Q: What does MACE-MPA-0+D3(BJ) (machine-learned potential) give for triclinic K4 P2 Pt1 S8 (P-1)?
A: The formation energy from the elements is -0.94 eV atom⁻¹.

Q: What does PBEsol give for rhombohedral As1 B1 N4 Si1 (R3)?
A: The formation energy from the elements is -0.45 eV atom⁻¹.

Task: estimate the PBEsol+SOC result for vacancy-ordered double perovskite rubidium hexachlorostannate(IV).
Answer: formation energy from the elements -1.56 eV atom⁻¹
In experiments on it, the formation enthalpy is -1529 kJ/mol (powder, 298 K, solution calorimetry).

Q: What does LDA give for orthorhombic Cu2 Se1 Si1 Te2 (Cmc2₁) (remark: doubtful: it includes the strain energy of another functional's geometry)?
A: The formation energy from the elements is -0.08 eV atom⁻¹.

Task: estimate the optB88-vdW result for trigonal K1 Lu1 Se2 (P-3m1).
Answer: formation energy from the elements -1.78 eV atom⁻¹

Task: estimate the vdW-DF-cx result for TiTaSnSe6 (P3m1).
Answer: formation energy from the elements -0.73 eV atom⁻¹

Q: What does r2SCAN give for orthorhombic Ga3 Ir3 Li2 Mg1 Ni3 (Imm2)?
A: The formation energy from the elements is -0.40 eV atom⁻¹.

Task: estimate the PBEsol result for BaPtTlSn2 (Imm2).
Answer: formation energy from the elements -0.61 eV atom⁻¹

Q: What does MACE-MPA-0 (machine-learned potential) give for cubic C2 Si1 Sn1 Y6 (Fm-3m)?
A: The formation energy from the elements is -0.59 eV atom⁻¹.

Q: What does PBEsol give for rhombohedral B3 Nb1 (R-3m)?
A: The formation energy from the elements is -0.42 eV atom⁻¹.

Q: What does PET-OMat-S (machine-learned potential) give for orthorhombic Ba1 Sb2 Sr1 Zn1 (Cmc2₁)?
A: The formation energy from the elements is -0.85 eV atom⁻¹.

Task: estimate the PBEsol result for monoclinic Cd1 Pb2 Se6 Sn3 (C2/m).
Answer: formation energy from the elements -0.47 eV atom⁻¹

Q: What does r2SCAN give for Cu2NiAl3 (P4/mmm)?
A: The formation energy from the elements is -0.38 eV atom⁻¹.

Task: estimate the r2SCAN result for monoclinic Ca1 Ge1 I4 (C2/m) (remark: doubtful: it includes the strain energy of another functional's geometry).
Answer: formation energy from the elements -1.23 eV atom⁻¹

Q: What does HSE06 give for orthorhombic Cd2 Mg2 S1 Te3 (Pmm2)?
A: The formation energy from the elements is -0.89 eV atom⁻¹.

Task: estimate the LDA result for orthorhombic Ga2 Sr1 Te4 (Cccm).
Answer: formation energy from the elements -0.72 eV atom⁻¹

Q: What does rev-vdW-DF2 give for BeSnSb2 (I-42d)?
A: The formation energy from the elements is 0.03 eV atom⁻¹.

Task: estimate the PET-MAD-S 1.6 (machine-learned potential) result for monoclinic Ba1 Ca2 F6 Sr3 (C2/m).
Answer: formation energy from the elements -3.07 eV atom⁻¹

Task: estimate the PBEsol result for zircon lutetium vanadate.
Answer: formation energy from the elements -3.04 eV atom⁻¹

Task: estimate the PBEsol result for monoclinic Hg6 S5 Se1 (C2/m).
Answer: formation energy from the elements -0.08 eV atom⁻¹

Q: What does RPA@PBEsol give for CrC (Cmcm) (remark: doubtful: it includes the strain energy of another functional's geometry)?
A: The formation energy from the elements is 0.33 eV atom⁻¹.

Q: What does optB86b-vdW give for tetragonal C1 Ca2 La4 N1 Sn2 (I4/mmm) (remark: doubtful: it includes the strain energy of another functional's geometry)?
A: The formation energy from the elements is -0.83 eV atom⁻¹.

Q: What does r2SCAN give for hexagonal Cu2 V1 (P6/mmm)?
A: The formation energy from the elements is 0.07 eV atom⁻¹.

Task: estimate the vdW-DF2 result for rhombohedral B2 O6 Si1 Sr1 (R-3) (remark: doubtful: it includes the strain energy of another functional's geometry).
Answer: formation energy from the elements -2.87 eV atom⁻¹